Experiment gives CuInS2 (I-42d) a formation enthalpy of -222 kJ/mol (give or take 0.034, from 902 to 1,110 K, by Knudsen-cell mass spectrometry). vdW-DF2 predicts that CuAu-ordered CuInS₂ (#115) has a formation energy from the elements of -0.66 eV atom⁻¹.

PET-MAD-S 1.6 (machine-learned potential) gives GaTe₂Tl (#140) a formation energy from the elements of -0.48 eV atom⁻¹.

BLYP predicts that NaInGa4Se8 (P-42m) has a formation energy from the elements of -0.72 eV atom⁻¹.

MS-PBEl gives La₃Sn₂Zn₂ (#71) (remark: doubtful: it includes the strain energy of another functional's geometry) a formation energy from the elements of -0.68 eV atom⁻¹.

PBEsol gives GaMn₂Mo (#225) a formation energy from the elements of -0.10 eV atom⁻¹.

HSE06 predicts that Ag3AuC4N4S4 (P1) (remark: doubtful: it includes the strain energy of another functional's geometry) has a formation energy from the elements of 0.24 eV atom⁻¹.

PET-OMat-S (machine-learned potential) gives Cu₅NiPt₂ (#12) a formation energy from the elements of -0.04 eV atom⁻¹.

Experiment gives AgGaSe2 (I-42d) a formation enthalpy of -239.4 kJ/mol (298 K, EMF). PBEsol predicts that AgGaSe₂ (#156) has a formation energy from the elements of -0.29 eV atom⁻¹.

MACE-MPA-0 (machine-learned potential) predicts that Mn₂NbW (#225) has a formation energy from the elements of -0.06 eV atom⁻¹.

PBEsol predicts that GdInS₂ (#166) has a formation energy from the elements of -1.41 eV atom⁻¹.

PBEsol predicts that As₂CeCo (#129) has a formation energy from the elements of -0.87 eV atom⁻¹.

HSE06 predicts that Be₄GeRu (#216) (remark: doubtful: it includes the strain energy of another functional's geometry) has a formation energy from the elements of -0.30 eV atom⁻¹.

r2SCAN predicts that SrCaSSe (R3m) has a formation energy from the elements of -2.39 eV atom⁻¹.

PBEsol predicts that Fe₂MnPd₅Pt₂ (#123) has a formation energy from the elements of -0.07 eV atom⁻¹.

PET-OMat-S (machine-learned potential) gives CoPt3 (Cmmm) a formation energy from the elements of -0.05 eV atom⁻¹.

PET-MAD-S 1.6 (machine-learned potential) predicts that PtSe₆SnZr (#162) (remark: doubtful: it includes the strain energy of another functional's geometry) has a formation energy from the elements of -0.80 eV atom⁻¹.